Computed values

formula; symmetry; case; functional; remark; result; experiment
Sc3Sb2S; P-3m1, trigonal; (11-20)-oriented surface, thickness t = 7.8 Å; optB88-vdW; doubtful: it includes the strain energy of another functional's geometry; surface energy 1.05 J m⁻²; -
chalcopyrite AgAlS2; -; cadmium substituting for silver, 1-in-8 replacement; DFT-r2SCAN; -; substitution energy 1.08 eV; -
Zr2IrPtSi2 (zirconium iridium platinum silicide); Pmn21, orthorhombic; (100)-oriented surface, thickness t = 3.9 Å; SCAN+rVV10; -; electron work function 4.33 eV; -
Cr-Fe-Pt-Pd compound CrFe2PtPd2; C2/m, monoclinic; -; PET-OMat-S (machine-learned potential); -; atomic volume 14.0 Å³/atom; -
InAl4P2As3; Imm2, orthorhombic; (100)-oriented surface, thickness t = 8.0 Å; TASK; -; conduction band minimum below the vacuum level 3.70 eV; -
MoMnAs (molybdenum manganese arsenide); F-43m, cubic; (110)-oriented surface, thickness t = 11.9 Å; TASK; doubtful; max. atomic spin moment ms 3.648 μB; -
Y2AlCoIr2; C2/m; -; MACE-MPA-0 (machine-learned potential); -; enthalpy of formation -0.73 eV atom⁻¹; -
La-Zn-Ag-Pb compound La10ZnAgPb6; P-31m, trigonal; -; HISS; -; calculated band gap Eg 0.00 eV; -
Cs2PbPdCl6 (cesium lead palladium chloride); Fm-3m, cubic; -; DFT-r2SCAN; -; average DOS within approximately ±0.4 eV of the Fermi level 0.367 states/eV per atom; -
Pt-Ni-Sn compound PtNi2Sn4; R-3m, rhombohedral; neutral antisite platinum on the tin sublattice (10-fold site), 28-site supercell, all Δμ = 0 relative to the elemental phases; DFT-PBEsol; -; formation energy 0.42 eV; -
CaCuAs (calcium copper arsenide); P-6m2, hexagonal; (11-20)-oriented surface, thickness t = 8.1 Å; DFT-HSE06; -; E_vac − E_VBM 3.78 eV; -
MnFeCo3PtNi2; P2/m, monoclinic; -; r2SCAN+rVV10; -; "average DOS within approximately ±0.4 eV of the Fermi level 0.680 states/eV per atom; spin polarization around the Fermi energy -54.71 %; max. atomic spin moment ms 3.667 μB"; -
Sc2RuNi; Fm-3m; -; DFT-HSE06; -; "average DOS within approximately ±0.2 eV of the Fermi level 0.306 states/eV per atom; average vF 5.431 10⁵ m/s"; -
SnGe (tin germanide); P-1, triclinic; antimony substituting for tin (site 2 of 3), 1-in-12 replacement; DFT-HSE06; -; substitution energy 0.54 eV; -
LaCuO3; Ama2; Ca substituting for La, 1 in 8; DFT-HSE06; -; substitution energy 4.21 eV; -
MoAlN2 (molybdenum aluminum nitride); P3m1, trigonal; -; rev-vdW-DF2; -; "average DOS within approximately ±0.2 eV of the Fermi level 0.747 states/eV per atom; average vF 2.321 10⁵ m/s"; -
InGa3Te2Se2; Cm, monoclinic; two-dimensional (2D) nanosheet, 2L; r2SCAN+D3(BJ); doubtful; conduction band minimum below the vacuum level 4.61 eV; -
MgHfPt14; P4/mmm; neutral B interstitial, 32-atom cell, from the pure elements; r2SCAN+D3(BJ)-ATM; doubtful: it includes the strain energy of another functional's geometry; formation energy -0.48 eV; -
MnRhTe (manganese rhodium telluride); F-43m, cubic; (110)-oriented surface, thickness t = 6.4 Å; WC; -; electron work function 4.19 eV; -
Ru3PtPd2Si3 (ruthenium platinum palladium silicide); Pm, monoclinic; neutral ruthenium vacancy (next to 3 Pd, 2 Pt, 3 Ru and 5 Si), 36-site supercell, all Δμ = 0 relative to the elemental phases; MS0; doubtful: it includes the strain energy of another functional's geometry; formation energy 0.70 eV; -
La-Pd-Cu-Ga compound LaPdCuGa; R3m, rhombohedral; -; DFT-HSE06; -; calculated band gap Eg 0.00 eV; -
Ca-Zn compound Ca5Zn3; Fmmm, orthorhombic; nickel substituting for zinc (8-fold site), 1-in-12 replacement; DFT-r2SCAN; -; "lattice constant a 10.93 Å; b-axis lattice constant 10.94 Å; c-axis lattice parameter 15.52 Å; average distance from the impurity site to the 8 nearest atoms 3.147 Å; relative change in volume per atom -1.494 %"; -
ZnSiO3; Ibam, orthorhombic; antimony substituting for silicon, 1-in-8 replacement; DFT-PBEsol; -; "calculated largest gap near EF 2.129 eV; calculated occupied-unoccupied gap 0.508 eV"; -
Al2O3; Pm; Cl substituting for O (site 8 of 9), 1 in 18; GW (G0W0 from r2SCAN); -; "calculated largest gap near EF 3.590 eV; calculated occupied-unoccupied gap 2.621 eV"; undoped Al2O3 (hR10, R-3c): band gap = 8.7 eV (ceramic, >99% purity)
Fe-Al compound Fe2Al; P-3m1, trigonal; (0001)-oriented surface, thickness t = 7.6 Å; DFT-HSE06; doubtful: it includes the strain energy of another functional's geometry; surface energy 2.59 J m⁻²; -
Co2B (cobalt boride); I4/mcm, tetragonal; -; DFT-HSE06; -; "average DOS within approximately ±0.4 eV of the Fermi level 0.237 states/eV per atom; spin polarization around the Fermi energy -23.66 %; max. atomic spin moment ms 1.673 μB"; ordered moment = 0.76 μB (tetragonal I4/mcm, for Co, magnetization)
InGeTe; R-3m, rhombohedral; two-dimensional (2D) nanosheet, 1 ML; HSE06+D3(BJ); -; conduction band minimum below the vacuum level 4.71 eV; -
ZrSn3S4Se4; C2/m, monoclinic; antimony substituting for sulfur (next to 3 Sn), 1-in-8 replacement; DFT-r2SCAN; -; calculated occupied-unoccupied gap 0.000 eV; -
Ge2BiSbTe6; Cm, monoclinic; -; TASK; -; average DOS within approximately ±0.4 eV of the Fermi level 0.298 states/eV per atom; -
Ca3Ga2Ge2; Immm; (010) surface, 8.9 Å film; DFT-PBEsol; -; average DOS within approximately ±0.2 eV of the Fermi level 0.514 states/eV per atom; -
Sr2SeBr2; -; S substituting for Br in a sheet, 1 in 14; DFT-PBEsol; -; conduction band minimum below the vacuum level 6.22 eV; -
Mg4IrPtSn2; P-6m2; Ni substituting for Ir, 1 in 4; r2SCAN+rVV10; -; average DOS within approximately ±0.4 eV of the Fermi level 0.206 states/eV per atom; -